[r²SCAN] ScNbCo₂ [Fm-3m]: density ρ = 7.10 g/cc, ΔE vs. competing phases = 26 meV/atom, cohesive energy E_c = 5.18 eV/atom, total density of states (TDOS) at E_F = 0.42 per eV per atom
[PBE] CaCu₂O₃ [Pmmn]: average volume per atom = 12.8 Å3/atom
[r²SCAN] LiMo₃Se₃ (lithium molybdenum selenide) [Pcca]: ΔH_f = -0.73 eV/atom
[r²SCAN] CuCo2(CN)3 [Cmc21] (remark: the magnetic order is undecided): magnetization M = 0.00 μB/atom
[r2SCAN+rVV10] KMnO₂ [I-42d]: maximum local moment m_max = 2.94 μ_B, saturation magnetisation μ_0M_s = 0.00 T, magnetic energy difference ΔE = E_other − E_FM (lowest-energy other order) = -95 meV per magnetic atom
[HSE06] Fe(OH)₃ (iron(III) hydroxide) [R-3]: ΔH_f = -1.30 eV/atom [experimental value: Fe(OH)3 (amorphous): formation enthalpy = -196.7 kcal/mol (298 K)]
[PBE] Ti2Co [I4/mmm]: density ρ = 5.96 g/cc, ΔE vs. competing phases = -21 meV/atom, cohesive energy E_c = 5.49 eV/atom, total density of states (TDOS) at E_F = 0.84 per eV per atom
[r2SCAN+U] K3Mg2Ti2F13 [Immm]: magnetization M = 0.00 μB/atom
[r2SCAN+U] FeAsO₄ (ferric arsenate) [Cmcm]: ΔH_f = -1.54 eV/atom [experimental value: FeAsO4 (P21/c): formation enthalpy = -899 kJ/mol (298.15 K, calorimetry)]
[scattering in proportion to the density of states in r2SCAN with spin-orbit coupling] Cs₂CuSb [Cmcm], temperature: 600, doping: 20: thermopower at 600 K for electron doping of 10²⁰ cm⁻³ in the DOS scattering model = -217 μV K⁻¹, Seebeck coefficient at 600 K and a hole concentration of 10²⁰ cm⁻³ (scattering rate proportional to the DOS) = 300 μV K⁻¹
[r²SCAN] RhVO4 [Pnc2]: ΔE vs. competing phases = 7 meV/atom
[r2SCAN+rVV10] CoTaTe₂ [P2₁/c]: maximum local moment m_max = 1.05 μ_B, saturation magnetisation μ_0M_s = 0.00 T, abs((N_↑ − N_↓)/(N_↑ + N_↓)) at E_F = 0.0 %, magnetic energy difference ΔE = E_other − E_FM (lowest-energy other order) = -21 meV per magnetic atom
[r²SCAN] Hf2S3 [C2/m]: density ρ = 7.61 g/cc, cohesive energy E_c = 6.08 eV/atom, total density of states (TDOS) at E_F = 0.40 per eV per atom
[r²SCAN] LaPaN₃ [C2/m]: ΔH_f = -1.57 eV/atom
[PBE] MnNiSi [P-62m]: density ρ = 6.49 g/cc, ΔE vs. competing phases = 25 meV/atom, cohesive energy E_c = 4.86 eV/atom, total density of states (TDOS) at E_F = 0.49 per eV per atom
[r²SCAN] cubic rubidium cadmium trifluoride: average volume per atom = 17.2 Å3/atom
[HSE06] Na₃LuCl₆ [P2₁/c]: magnetization M = 0.00 μB/atom
[r²SCAN] Ti₂CuZn [Fm-3m]: maximum local moment m_max = 0.59 μ_B, saturation magnetisation μ_0M_s = 0.31 T, abs((N_↑ − N_↓)/(N_↑ + N_↓)) at E_F = 15 %, magnetic energy difference ΔE = E_other − E_FM (lowest-energy other order) = 7 meV per magnetic atom
[G0W0 with the Bethe-Salpeter equation (from r2SCAN)] BaSi₆ON₈ [Pnnm]: G0W0-BSE energy of the first direct exciton = 5.40 eV, calculated excitonic binding energy entering the optical bandgap = 0.38 eV
[r2SCAN+D4] As₃NS₃ [R3m]: average volume per atom = 23.3 Å3/atom
[r2SCAN+rVV10] Cs₄AuCl₅ [Amm2]: density ρ = 4.62 g/cc, ΔE vs. competing phases = 49 meV/atom, cohesive energy E_c = 3.27 eV/atom
[r²SCAN] Sc2OsSi2 [C2/m]: density ρ = 6.48 g/cc, ΔE vs. competing phases = 10 meV/atom, cohesive energy E_c = 5.98 eV/atom, total density of states (TDOS) at E_F = 0.51 per eV per atom
[r2SCAN+U+rVV10] NaMn₂O₃(OH) [Cmc2₁]: maximum local moment m_max = 3.32 μ_B, saturation magnetisation μ_0M_s = 0.00 T, magnetic energy difference ΔE = E_other − E_FM (lowest-energy other order) = -78 meV per magnetic atom
[r²SCAN] NaPrTc₂O₆ [R32]: density ρ = 6.39 g/cc, ΔE vs. competing phases = 10 meV/atom
[r²SCAN] CaMn₂Ge₂ [I4/mmm], transition: Néel: magnetic energy difference E_disordered − E_ordered = 159 meV per spin, proportion of spin magnitude preserved under magnetic disorder = 100 %, pressure change ΔP induced by magnetic disorder = 0.6 GPa
[r2SCAN+rVV10] AgSnSbSe₃ [P3m1]: density ρ = 6.56 g/cc, ΔE vs. competing phases = 31 meV/atom, cohesive energy E_c = 3.21 eV/atom
[r²SCAN] ScAgSn [Ima2]: magnetization M = 0.00 μB/atom
[r²SCAN] NaBO₂ (sodium metaborate) [P2₁/c]: K_0 = 55 GPa
[r2SCAN linear response, Monte Carlo] BaSrTc₂O₆ [Fm-3m], transition: Néel: linear-response Néel temperature T_N = 918 K
[rev-vdW-DF2] Cs₂BiGaBr₆ [C2/m]: density ρ = 4.48 g/cc
[r²SCAN] Fe₃Pb [Pm-3m]: maximum local moment m_max = 2.88 μ_B, saturation magnetisation μ_0M_s = 1.60 T, abs((N_↑ − N_↓)/(N_↑ + N_↓)) at E_F = 28 %, magnetic energy difference ΔE = E_other − E_FM (lowest-energy other order) = 152 meV per magnetic atom
[r²SCAN] LiCuSe [P4/nmm]: magnetization M = 0.00 μB/atom